Calculated properties

| Formula | Space group | System | measured | Method | Remark | Calculated band gap [eV] |
|---|---|---|---|---|---|---|
| La4As2SSe2 | C2/m, monoclinic | +2% strain applied along the [010] axis | - | HSE | - | 0.0 |
| C8H20Cu2I2N4S4 | P-1, triclinic | pressurized to 2 GPa | - | r2SCAN+D3(BJ) | - | 2.2 |
| SrNbPO2 | P4/mmm | - | - | r²SCAN | - | 0.0 |
| 2H-NbS2 | - | +1.5% strain along [1-100], no Poisson relaxation | unstrained NbS2 (P63/mmc): band gap = 0 eV (a metal, no gap) | MS1 | - | 0.0 |
| HgTaNi2 | P4/mmm, tetragonal | - | - | HSEsol | - | 0.0 |
| BaAuCdGe2 | I-4m2, tetragonal | - | - | HSE | - | 0.0 |
| KVCl6 | F-43m, cubic | +2% strain along [111], no Poisson relaxation | - | RS-DDH | - | 2.8 |
| Hf3V2C4N | R3m, rhombohedral | - | - | HSE | - | 0.0 |
| RbNaCdTe2 | Cm | - | - | DD-RSH-CAM | - | 2.4 |
| VNi5Cu2 | I4/mmm | +2.4% biaxial strain in the (001) plane | - | HSE | - | 0.0 |
| Pt2Al3 | P-3m1, trigonal | +0.75% shear deformation between [0001] and [1-100] | - | GGA-PBEsol | - | 0.0 |
| NbSn4S8Se2 | P3m1, trigonal | - | - | HSE | - | 0.0 |
| Cs2AgAuS2 | Pmma, orthorhombic | - | - | MS1 | doubtful: so small a gap may close between the k-points | 0.1 |
| SrRhHgGa2 | P4/mmm | - | - | DFT-LDA | - | 0.0 |
| RbK4CuSb2 | R-3m | - | - | GGA-PBEsol | - | 0.9 |
| Nb2TaSiGe5 | C2, monoclinic | (001)-plane biaxial strain: -2.4% | - | HSE | - | 0.0 |
| PtMo2Te3Se3 | R3, rhombohedral | - | - | TM | - | 0.0 |
| Sc2Rh6B | Fm-3m, cubic | - | - | r²SCAN | - | 0.0 |
| La2NiO4 | I4/mmm, tetragonal | - | band gap = 4.0 eV (K2NiF4 type) | HSE | not the ground state; doubtful | 1.1 |
| NOCl | Pnma, orthorhombic | pressurized to 4 GPa | - | r2SCANh | doubtful: the step to a band edge, which was taken from another method's bands, may not hold here | 2.6 |
| Zn2GaAl | C2/m | - | - | HSE | doubtful: it relaxed to a cell whose proportions differ from the given one's by over 8% | 0.0 |
| LaSi4C4 | P-6m2, hexagonal | - | - | HSE | - | 0.0 |
| PtCo3Ni | R3m, rhombohedral | +1.5% strain along [010], no Poisson relaxation | - | HSE | doubtful: the cell isn't fully relaxed | 0.0 |
| Mg2CdHgTe4 | I-4, tetragonal | (001)-plane biaxial strain: +3% | - | HSE | - | 1.7 |